First-principles data

Calculations on Co2NiGa3 in P4/mmm with PET-OMat-S (machine-learned potential) (remark: without LO-TO splitting) yield an ω_max(Γ) of 234 1/cm.
Calculations on a neutral In-on-La antisite (10-fold site) in La3In4Ge in I4/mcm (32-atom cell) with DFT (r2SCAN) yield a mean density of states in a window of roughly ±0.4 eV centred on E_F of 0.581 states/eV per atom.
Calculations on Li incorporated on the Mn sublattice (Li_Mn) in AlB2-type manganese diboride (sublattice concentration 1/8) with PBEsol+DMFT (remark: not the ground state) yield a largest screened d-shell local moment in the paramagnetic phase of 1.903 μB and a largest instantaneous d-shell magnetic moment of 2.532 μB.
With vdW-DF-C09, we obtain for a neutral Cu-site vacancy (V_Cu) (next to 4 Al, 3 Cu and 4 Ir) in Ir2Cu3Al3 in P3m1 (32-atom supercell, referenced to the pure elements) (remark: doubtful: it includes the strain energy of another functional's geometry) a ΔE_f of 0.2 eV.
Calculations on Zn incorporated on the Cr sublattice (Zn_Cr) in a sheet of CrPS3Te (sublattice concentration 1/6) with HISS yield an EA of 6.4 eV.
With AM05, we obtain for the (001) surface of BaPtGa in P213 (slab thickness = 6.8 Å) a mean density of states in a window of roughly ±0.2 eV centred on E_F of 0.392 states/eV per atom.
With r2SCAN+SOC, we obtain for La4Sc in I4/mmm a mean density of states in a window of roughly ±0.2 eV centred on E_F of 1.404 states/eV per atom.
Calculations on TiVMo2N4 in P-6m2 with PET-OMat-S (machine-learned potential) (remark: without LO-TO splitting) yield an ω_max(Γ) of 642 1/cm.
Calculations on ordered NaSbSe0.5S1.5 in Pm with DFT (r2SCAN) yield a cell volume per atom of 24 Å³/atom.
With DFT-PBEsol, we obtain for the (110) surface of Co2Cu5 in I4/mmm (slab thickness = 8.8 Å) a mean density of states in a window of roughly ±0.2 eV centred on E_F of 0.646 states/eV per atom, a spin polarization P close to the Fermi level of -43.87 % and a max. atomic spin moment m_s of 1.803 μB.
With PET-OMat-S (machine-learned potential), we obtain for In incorporated on the Hg sublattice (In_Hg) (site 3 of 3) in Hg3SSe2 in Cc (sublattice concentration 1/18) an energy of substitution of -1.0 eV.
Calculations on a (10-11) film of Cr8Ru5 (about 8 Å thick, with Ta for the outermost Cr) with hybrid DFT (HSE06) yield a mean density of states in a window of roughly ±0.2 eV centred on E_F of 0.755 states/eV per atom.
With hybrid DFT (HSE06), we obtain for a neutral Sc-site vacancy (V_Sc) (site 2 of 3) in YSc3In2N6 in C2 (36-atom supercell, referenced to the pure elements) (remark: doubtful: it includes the strain energy of another functional's geometry) a ΔE_f of 10.2 eV.
Calculations on Cs3K3Te2SSe3 in R3 with DFT (r2SCAN) yield an electron effective mass of 0.42 m0.
Calculations on Sr2Cu2ZnO2Se2 in I4/mmm with hybrid DFT (HSE06) yield a calculated band-gap energy of 1.9 eV. In the lab, Sr2Cu2ZnO2Se2 (I4/mmm) shows a band gap of 2.2 eV.
With DFT (r2SCAN), we obtain for neutral antisite Yb on the Cu sublattice (Yb_Cu) in Yb3Cu4Si4 in C2/m (33-atom simulation cell) a mean outward relaxation of the nearest neighbours around the defect of 0.196 Å and a maximum atomic displacement in the host lattice of 0.346 Å.
With DFT (r2SCAN), we obtain for the (11-20) surface of Rb2LiRhH6 in P-3m1 (slab thickness = 5.9 Å) a surface energy per unit area of 0.3 J m-2.
With r2SCAN-L, we obtain for CaPt2Au4 in I4/mmm a mean density of states in a window of roughly ±0.4 eV centred on E_F of 0.419 states/eV per atom.
With hybrid DFT (HSE06), we obtain for neutral antisite Mn on the Al sublattice (Mn_Al) in Al2MnWO8 in Cmmm (48-atom supercell, referenced to the pure elements) (remark: doubtful: it includes the strain energy of another functional's geometry) a ΔE_f of 3.2 eV.
With r2SCAN+rVV10, we obtain for cinnabar-type mercuric selenide an a-axis length of 4.301 Å and a unit cell dimension c of 9.808 Å.
Calculations on MgTi4InN2 in P-6m2 with PBEsol+DMFT yield a largest screened d-shell local moment in the paramagnetic phase of 0.138 μB and a largest instantaneous d-shell magnetic moment of 1.588 μB.
With rVV10, we obtain for Nb incorporated on the Te sublattice (Nb_Te) (6-fold site) in Te4O9 in R-3 (sublattice concentration 1/8) (remark: doubtful) a total spin moment m_s of the cell of 0.452 μB and a max. atomic spin moment m_s of 0.030 μB.
With DFT (r2SCAN), we obtain for Sb incorporated on the Bi sublattice (Sb_Bi) in Bi2Pd in Fm-3m (sublattice concentration 1/16) a mean density of states in a window of roughly ±0.4 eV centred on E_F of 0.369 states/eV per atom.
Calculations on the (110) surface of beta-Co2As2O7 in C2/m (9.9 Å film) with HLE16 yield a max. atomic spin moment m_s of 2.601 μB.